According to GGA-PBEsol, WSnS₄ in Cmmm, #65 (at 3 GPa) has a lattice parameter a of 7.877 Å, a unit-cell parameter b of 7.974 Å, a lattice parameter c of 3.866 Å, a calculated density of 5.892 g/cm^3, a mean NN distance of 2.383 Å and a ⟨dNN⟩ (W site, 6-fold coordination) of 2.372 Å.
At the PET-MAD-S 1.6 (machine-learned potential) level, Ga₈P₃As₂Sb₃ in P3m1, #156 shows an elastic stiffness coefficient c44 of 32.14 GPa, a Poisson's ratio (Hill) of 0.245, a theoretical Vickers hardness (Hv, empirical model) of 5.735 GPa, a longitudinal sound speed in the polycrystalline material of 4.725 km s⁻¹, a transverse sound velocity vt of the polycrystalline aggregate of 2.745 km s⁻¹ and a Debye temperature from elastic constants of 314.4 K.
At the SevenNet-l3i5 (machine-learned potential) level, Al₅As₂Sb₃ in I4̄m2, #119 shows a G_VRH of 21.06 GPa, an E_Hill of 56.19 GPa, an elastic stiffness coefficient c11 of 83.66 GPa, an elastic stiffness coefficient c12 of 35.02 GPa, an elastic stiffness coefficient c13 of 46.83 GPa and an elastic stiffness coefficient c33 of 83.88 GPa.
At the MACE-MPA-0 (machine-learned potential) level, Ta₃Ir₃Ge₂Si in P6̄, #174 (remark: without LO-TO splitting) shows a highest phonon wavenumber at q = 0 (without LO–TO splitting) of 421 cm^-1.
According to GGA-PBEsol, PbFe₂ZrO₆ in R3, #146 has an atomic volume of 11.7 Å^3/atom.
At the GGA-PBEsol level, La2RuAlO6 in P4/mmm (at 6 GPa) shows an atomic volume of 11.1 Å^3/atom.
According to GGA-PBEsol, rock-salt YSb in Fm-3m (at 4 GPa) has a lattice parameter a of 6.007 Å, a calculated density of 6.456 g/cm^3, a mean NN distance of 3.003 Å, a minimum first-shell coordination distance d_min of Y of 3.003 Å, a maximum distance from Y to its first-shell neighbors of 3.003 Å and a (V − V0)/V0 of -5.355 %. In experiments on YSb (cubic, Fm-3m) at ambient pressure, the density is 5.97 g/cm³. In experiments on YSb (rock salt, Fm-3m) at ambient pressure, a = 6.163 Å (powder XRD refinement).
At the GGA-PBE level, V3CrPt2Ni10 in Pmm2 shows a maximum spin magnetic moment on a single atom of 1.770 μB.
At the GFN1-xTB (tight binding) level, Mo3ReS8 in Imm2 (+1.5% uniaxial strain along [100]) (remark: doubtful: it relaxed to a cell whose proportions differ from the given one's by over 8%) shows an electronic DOS in a window of about ±0.4 eV centered on the Fermi energy of 0.225 states/eV per atom, a total energy per atom referenced to zero strain of 1.433 meV per atom and an applied uniaxial stress (σ > 0 for tension) of 1.650 GPa.
At the r²SCAN level, epsilon-FeSi-type nickel monosilicide shows an electronic DOS in a window of about ±0.2 eV centered on the Fermi energy of 0.312 states/eV per atom.
According to GGA-PBE, AgCu₄As₃S₄ in Pm, #6 (at 8 GPa) has a theoretical electronic band gap of 0.00 eV.
According to GGA-PBE, YAlN₂ in R3m, #160 has a lowest optical phonon frequency at Γ (imaginary shown as negative) of 134.9 cm^-1.
According to GFN1-xTB (tight binding), 21R-silicon carbide (+3.6% biaxial strain in the (0001) plane) has a conduction-band effective mass of 0.59 m_e. As measured, unstrained SiC (phase not stated) has an electron mass of 0.6 m_e (mean value).
At the MS2 level, cubic magnesium silicide shows a lowest optical phonon frequency at Γ (imaginary shown as negative) of 262.7 cm^-1.
At the GGA-PBE level, InAlPSb in Pmm2 (-1.5% biaxial strain in the (010) plane) shows a total energy per atom referenced to zero strain of 4.763 meV per atom and an average of the two in-plane principal stresses (tension taken as positive) of -1.693 GPa.
At the GGA-PBE level, NdCo₃NiC in P6/mmm, #191 shows a lattice parameter a of 5.061 Å and a lattice parameter c of 6.714 Å.
According to GGA-PBEsol, Mg4VN4 in P-43m (-1.2% biaxial strain in the (001) plane) has an electronic DOS in a window of about ±0.2 eV centered on the Fermi energy of 0.319 states/eV per atom, a spin polarisation of the electronic states near the Fermi level of 99.04 %, a maximum spin magnetic moment on a single atom of 0.956 μB, a total energy per atom referenced to zero strain of 3.173 meV per atom and an average of the two in-plane principal stresses (tension taken as positive) of -3.458 GPa.
At the HSE06 level, rhombohedral scandium trifluoride in R3̄c, #167 shows a theoretical direct band gap of 8.843 eV.
At the GGA-PBE level, Ga₅AlP₆ in P31m, #157 (remark: doubtful: it includes the strain energy of another functional's geometry) shows a ΔHf of -0.43 eV atom⁻¹.
At the GGA-PBE level, In₃P₂As in P3m1, #156 (+1.5% biaxial strain in the (0001) plane) shows a lowest optical phonon frequency at Γ (imaginary shown as negative) of 38.18 cm^-1.
At the GGA-PBE level, CaCu2O2 in I41/amd (-2% biaxial strain in the (001) plane) (remark: doubtful) shows an out-of-plane strain normal to (001) of 1.396 %.
At the SevenNet-l3i5 (machine-learned potential) level, CaHfO2S in P4/mmm (at 3 GPa) shows a G_VRH of 66.07 GPa, an E_Hill of 168.6 GPa, an elastic stiffness coefficient c11 of 372.3 GPa, an elastic stiffness coefficient c12 of 94.69 GPa, an elastic stiffness coefficient c13 of 40.41 GPa and an elastic stiffness coefficient c33 of 153.1 GPa.
According to LDA, nickel tantalate in P4₂/mnm, #136 (spins ferromagnetic) has a magnetic moment of 0.22 μ_B/atom.
At the GGA-PBE level, orthorhombic calcium hydride shows a maximum distance from Ca to its first-shell neighbors of 2.617 Å.